Simulation summary

Q: What does rev-vdW-DF2 give for Ti2SnS3Se3 (P3m1) (uniaxial [1-100] strain of -0.5%)?
A: The mean atomic volume is 22 A^3/atom.

Task: estimate the r2SCAN+D3(BJ) result for C4H21NO6 (P21/m) (at 2 GPa).
Answer: mean atomic volume 7 A^3/atom
In experiments on C4H21NO6 (P21/m) at ambient pressure, the volume is 8.33 Å³/atom (150 K, diffraction).

Q: What does PBEsol give for MgHfTiO5 (Cmc21)?
A: The mean atomic volume is 12 A^3/atom.

Q: What does PET-OMAD-S (machine-learned potential) give for MoIr (Pm-3m)?
A: The mean atomic volume is 15 A^3/atom.
When MoIr (Pmma) is measured, the volume is 14.64 Å³/atom (diffraction).

Q: What does HSE06 give for CsY2TlTe4 (P-6m2) ((0001)-plane biaxial strain: -1.2%)?
A: The mean atomic volume is 37 A^3/atom.

Q: What does HSE06 give for CoNi4Cu4In3 (P3m1) (at 3 GPa) (remark: doubtful)?
A: The mean atomic volume is 13 A^3/atom.

Q: What does SCAN+rVV10 give for Ca2ScNbO6 (Fm-3m)?
A: The mean atomic volume is 13 A^3/atom.

Q: What does PET-OMat-S (machine-learned potential) give for tantalum phosphide (P63mc) (remark: doubtful: it relaxed to a cell whose proportions differ from the given one's by over 8%)?
A: The mean atomic volume is 19 A^3/atom.

Task: estimate the SevenNet-0+D3(BJ) (machine-learned potential) result for Sn2SeSO10 (C2) (at 3 GPa).
Answer: mean atomic volume 13 A^3/atom

Task: estimate the r2SCAN+D3(BJ) result for α-indium(III) telluride.
Answer: mean atomic volume 36 A^3/atom
In experiments on it, the volume is 35.18 Å³/atom (diffraction).

Task: estimate the rVV10 result for C16H11BrO (P21/c) (at 2 GPa) (remark: doubtful: the cell isn't fully relaxed).
Answer: mean atomic volume 9 A^3/atom
Experiment gives C16H11BrO (P21/c) at ambient pressure a volume of 10.64 Å³/atom (153 K, diffraction).

Q: What does PET-OMat-S (machine-learned potential) give for Zr5IrIn4 (P4/mmm)?
A: The mean atomic volume is 21 A^3/atom.

Task: estimate the PBEsol result for La2Rh2PdSn3 (Amm2) ((001)-plane biaxial strain: +2%).
Answer: mean atomic volume 23 A^3/atom

Q: What does PBEsol give for La2YAlO6 (R-3)?
A: The mean atomic volume is 13 A^3/atom.

Q: What does PBEsol give for Cd2SnZn2Te5 (Cm) (Cm order with 53% unlike pairs)?
A: The mean atomic volume is 32 A^3/atom.

Task: estimate the r2SCAN result for ScCrO4 (Cmcm).
Answer: mean atomic volume 13 A^3/atom